Computed values

Crystal & Space group & Case & Method & Remark & Result & experiment \\
\hline
YScInN₃ (yttrium scandium indium nitride) & C2/m & - & DFT (r2SCAN) & - & unit-cell parameter a 10.43 Å; unit-cell edge length b 4.723 Å; c-axis length 6.680 Å; ρ_calc 6.187 g/cm³; mean nearest-neighbour (NN) spacing 2.293 Å; lattice parameter β (conventional cell) 108.6 deg & - \\
Ta₃AlC₂ MAX phase & - & under uniaxial strain of +1% in the [11̄00] direction & DFT-PBE & - & unit-cell parameter a 3.123 Å; c-axis length 19.23 Å; ρ_calc 12.22 g/cm³; mean nearest-neighbour (NN) spacing 2.311 Å; minimum first-shell distance around C 2.194 Å; maximum distance from C to its first-shell neighbors 2.232 Å & unstrained Ta3AlC2 (MAX phase, P63/mmc): a = 3.09, c = 19.15 Å; unstrained Ta3AlC2 (P63/mmc): density 12.2 g/cm³ (theoretical density from lattice parameters) \\
MnAu₂F₈ (manganese gold fluoride) & P2₁/c & - & PBE+U & - & unit-cell parameter a 5.746 Å; unit-cell edge length b 5.871 Å; c-axis length 11.36 Å; lattice parameter β (conventional cell) 110.0 deg & - \\
Mn3Ru2Ge3 & Cmcm & - & DFT-PBE & - & unit-cell parameter a 3.979 Å; unit-cell edge length b 10.20 Å; c-axis length 12.26 Å & - \\
ordered Si₀.₅Sn₀.₅ & Cm & under uniaxial strain of -1% in the [010] direction & DFT-PBEsol & - & unit-cell parameter a 14.00 Å; unit-cell edge length b 4.153 Å; c-axis length 6.024 Å; ρ_calc 4.608 g/cm³; mean nearest-neighbour (NN) spacing 2.480 Å; minimum first-shell distance around Si 2.347 Å & - \\
ordered Ge₀.₂₅Si₀.₇₅ & P3m1 & 2 GPa & DFT-PBEsol & - & unit-cell parameter a 3.843 Å; c-axis length 19.05 Å; ρ_calc 3.207 g/cm³; mean nearest-neighbour (NN) spacing 2.353 Å; minimum first-shell distance around Si 2.344 Å; maximum distance from Si to its first-shell neighbors 2.401 Å & - \\
Nb₂WVO₈ (niobium tungsten vanadium oxide) & C2/m & - & DFT-PBE & not the ground state & unit-cell parameter a 9.714 Å; unit-cell edge length b 5.857 Å; c-axis length 4.841 Å; ρ_calc 6.616 g/cm³; mean nearest-neighbour (NN) spacing 1.991 Å; lattice parameter β (conventional cell) 90.41 deg & - \\
WTe2 & Pmn21 & +2% uniaxial strain along [010] & PBE+D3(BJ) & - & unit-cell parameter a 3.472 Å; unit-cell edge length b 6.388 Å; c-axis length 13.47 Å; ρ_calc 9.761 g/cm³; mean nearest-neighbour (NN) spacing 2.745 Å; minimum first-shell distance around W 2.708 Å & WTe2 (orthorhombic Td, Pmn21): a = 3.496, b = 6.282, c = 14.073 Å (earlier experimental lattice parameter, on the paper's own axes); unstrained WTe2 (Pmn21): density 9.43 g/cm³ \\
CaNi₄C (calcium nickel carbide) & P6/mmm & - & DFT-PBE & - & unit-cell parameter a 5.043 Å; c-axis length 6.679 Å & - \\
ScSbSeTe2 & - & sheet & DFT (r2SCAN) & - & unit-cell parameter a 4.148 Å; mean nearest-neighbour (NN) spacing 2.862 Å; thickness t measured between outermost atomic centres 6.951 Å; minimum first-shell distance around Sb 2.795 Å; maximum distance from Sb to its first-shell neighbors 2.795 Å & - \\
TaN (tantalum nitride) & P6̄2m & under biaxial strain of +3% in the (0001) plane & DFT-PBEsol & - & unit-cell parameter a 5.338 Å; c-axis length 2.862 Å; ρ_calc 13.75 g/cm³; mean nearest-neighbour (NN) spacing 2.115 Å; minimum first-shell distance around N 2.081 Å; maximum distance from N to its first-shell neighbors 2.183 Å & unstrained TaN (ε, hexagonal, P-62m): a = 5.191, c = 2.906 Å, density 13800 kg/m³ \\
cubic pyrochlore Y₂Ge₂O₇ & - & under uniaxial strain of -1.2% in the [111] direction & DFT (r2SCAN) & - & unit-cell parameter a 9.907 Å; ρ_calc 5.944 g/cm³; mean nearest-neighbour (NN) spacing 1.969 Å; minimum first-shell distance around Ge 1.893 Å; maximum distance from Ge to its first-shell neighbors 1.917 Å; average Poisson strain 0.324 % & - \\
PtCu intermetallic & P4/mmm & - & DFT-PBEsol & - & unit-cell parameter a 2.728 Å; c-axis length 3.569 Å; ρ_calc 16.17 g/cm³; mean nearest-neighbour (NN) spacing 2.628 Å; minimum first-shell distance around Pt 2.628 Å; maximum distance from Pt to its first-shell neighbors 2.728 Å & PtCu (hongshiite, R-3m): density 15.75 g/cm³ \\
NaFeO₂ (sodium iron oxide) & C2/m & under biaxial strain of +1.6% in the (100) plane & DFT-PBE & - & unit-cell parameter a 5.334 Å; unit-cell edge length b 3.073 Å; c-axis length 5.757 Å; ρ_calc 4.132 g/cm³; mean nearest-neighbour (NN) spacing 2.152 Å; minimum first-shell distance around Na 2.401 Å & unstrained NaFeO2 (phase not stated): density 4.05 g/cm³ \\
WSSe & Cm & under biaxial strain of -0.8% in the (100) plane & PBE+D3(BJ) & - & unit-cell parameter a 25.68 Å; unit-cell edge length b 3.190 Å; c-axis length 5.521 Å; ρ_calc 8.864 g/cm³; mean nearest-neighbour (NN) spacing 2.445 Å; minimum first-shell distance around S 2.396 Å & - \\
Si5C & I-4m2 & -1% uniaxial strain along [001] & DFT (r2SCAN) & - & unit-cell parameter a 3.591 Å; c-axis length 15.27 Å; ρ_calc 2.571 g/cm³; mean nearest-neighbour (NN) spacing 2.165 Å; minimum first-shell distance around C 2.048 Å; maximum distance from C to its first-shell neighbors 2.048 Å & - \\
AlSc₃O₆ (aluminum scandium oxide) & R3 & under uniaxial strain of +3% in the [0001] direction & DFT-PBE & - & unit-cell parameter a 5.198 Å; c-axis length 14.39 Å; ρ_calc 3.815 g/cm³; mean nearest-neighbour (NN) spacing 2.000 Å; minimum first-shell distance around Sc 2.043 Å; maximum distance from Sc to its first-shell neighbors 2.251 Å & - \\
In2GaAlN4 & Cm & - & DFT-PBE & - & unit-cell parameter a 12.37 Å; unit-cell edge length b 3.360 Å; c-axis length 5.869 Å; ρ_calc 5.886 g/cm³; mean nearest-neighbour (NN) spacing 1.993 Å; lattice parameter β (conventional cell) 117.9 deg & - \\
InBiSe (indium bismuth selenide) & P3m1 & under biaxial strain of -0.8% in the (0001) plane & PBE+D3(BJ) & - & unit-cell parameter a 4.064 Å; c-axis length 23.00 Å; ρ_calc 8.132 g/cm³; mean nearest-neighbour (NN) spacing 2.979 Å; minimum first-shell distance around In 2.846 Å; maximum distance from In to its first-shell neighbors 3.151 Å & - \\
ordered PbS₀.₅Se₀.₂₅Te₀.₂₅ & P2/m & under biaxial strain of -1.5% in the (001) plane & DFT-PBE & - & unit-cell parameter a 7.479 Å; unit-cell edge length b 4.319 Å; c-axis length 7.690 Å; ρ_calc 7.771 g/cm³; mean nearest-neighbour (NN) spacing 3.034 Å; minimum first-shell distance around Pb 2.981 Å & - \\
ordered In₀.₅Ga₀.₅Se₀.₅Te₀.₅ & P6̄m2 & 4 GPa & PBE+D3(BJ) & - & unit-cell parameter a 3.940 Å; c-axis length 15.87 Å; ρ_calc 6.088 g/cm³; mean nearest-neighbour (NN) spacing 2.595 Å; minimum first-shell distance around Te 2.755 Å; maximum distance from Te to its first-shell neighbors 2.755 Å & - \\
wurtzite InP & P63mc & - & DFT-PBE & - & unit-cell parameter a 4.206 Å; c-axis length 6.901 Å; ρ_calc 4.578 g/cm³; mean nearest-neighbour (NN) spacing 2.578 Å; minimum first-shell distance around In 2.578 Å; maximum distance from In to its first-shell neighbors 2.586 Å & InP (P63mc): a = 4.142, c = 6.801 Å (nanostructure, X-ray diffraction); InP (zincblende, F-43m): density 4810 kg/m³ (298 K) \\
CoAgCuAl intermetallic & I4̄m2 & under biaxial strain of -2% in the (001) plane & DFT-PBEsol & - & unit-cell parameter a 3.586 Å; c-axis length 7.989 Å; ρ_calc 8.319 g/cm³; mean nearest-neighbour (NN) spacing 2.536 Å; minimum first-shell distance around Ag 2.536 Å; maximum distance from Ag to its first-shell neighbors 2.684 Å & - \\
W₄Mo₃ intermetallic & I4mm & - & DFT-PBEsol & - & unit-cell parameter a 2.642 Å; c-axis length 31.91 Å; ρ_calc 15.26 g/cm³; mean nearest-neighbour (NN) spacing 2.642 Å & - \\
Hf3TiN4 & P21/m & +1.2% biaxial strain in the (100) plane & DFT-PBEsol & - & unit-cell parameter a 6.206 Å; unit-cell edge length b 3.177 Å; c-axis length 8.980 Å; ρ_calc 11.99 g/cm³; mean nearest-neighbour (NN) spacing 2.195 Å; minimum first-shell distance around Ti 2.156 Å & - \\
wurtzite HgTe & P63mc & -1.2% biaxial strain in the (11-20) plane & DFT-PBE & - & unit-cell parameter a 4.673 Å; c-axis length 7.625 Å; ρ_calc 7.470 g/cm³; mean nearest-neighbour (NN) spacing 2.866 Å; minimum first-shell distance around Hg 2.866 Å; maximum distance from Hg to its first-shell neighbors 2.876 Å & unstrained HgTe (cubic, F-43m): density 8.09 g/cm³ \\
W₃NbS₄Te₄ & Pm & under biaxial strain of +2.4% in the (010) plane & r²SCAN+D3(BJ) & - & unit-cell parameter a 6.278 Å; unit-cell edge length b 3.252 Å; c-axis length 13.68 Å; ρ_calc 7.626 g/cm³; mean nearest-neighbour (NN) spacing 2.541 Å; minimum first-shell distance around Nb 2.428 Å & - \\
TaTiRu₃Co₃ intermetallic & P4mm & - & DFT (r2SCAN) & - & unit-cell parameter a 3.724 Å; c-axis length 7.451 Å; ρ_calc 11.39 g/cm³; mean nearest-neighbour (NN) spacing 2.574 Å; minimum first-shell distance around Co 2.545 Å; maximum distance from Co to its first-shell neighbors 2.671 Å & - \\
K2Hg3Ge2S8 & C2 & - & DFT-PBEsol & - & unit-cell parameter a 9.641 Å; unit-cell edge length b 8.325 Å; c-axis length 9.657 Å; ρ_calc 4.648 g/cm³; mean nearest-neighbour (NN) spacing 2.384 Å; lattice parameter β (conventional cell) 94.35 deg & a = 9.595, b = 8.361, c = 9.664 Å (single crystal, 293 K, single-crystal X-ray diffraction, on the paper's own axes); K2Hg3Ge2S8 (orthorhombic, Aea2): density 4.674 g/cm³ (calculated from X-ray cell) \\
Y2AlSi2 & Immm & - & DFT (r2SCAN) & - & unit-cell parameter a 4.078 Å; unit-cell edge length b 5.699 Å; c-axis length 8.753 Å; ρ_calc 4.261 g/cm³; mean nearest-neighbour (NN) spacing 2.682 Å; minimum first-shell distance around Al 2.624 Å & a = 4.05, b = 5.748, c = 8.663 Å (diffraction, on the paper's own axes) \\
M'-YTaO₄ & - & under uniaxial strain of -2% in the [001] direction & DFT-PBEsol & - & unit-cell parameter a 5.129 Å; unit-cell edge length b 5.462 Å; c-axis length 5.181 Å; ρ_calc 7.684 g/cm³; mean nearest-neighbour (NN) spacing 1.973 Å; minimum first-shell distance around Y 2.255 Å & YTaO4 (M' monoclinic, P2/c): density 7.55 g/cm³ (lightly doped phosphor); YTaO4 (P2/c): a = 5.109, c = 5.296 Å (powder, synchrotron X-ray diffraction, on the paper's own axes) \\
Y₃TiO₆ (yttrium titanium oxide) & P6̄2m & under biaxial strain of +1.5% in the (0001) plane & DFT (r2SCAN) & - & unit-cell parameter a 6.931 Å; c-axis length 4.189 Å; ρ_calc 3.912 g/cm³; mean nearest-neighbour (NN) spacing 2.067 Å; minimum first-shell distance around Ti 1.900 Å; maximum distance from Ti to its first-shell neighbors 2.094 Å & - \\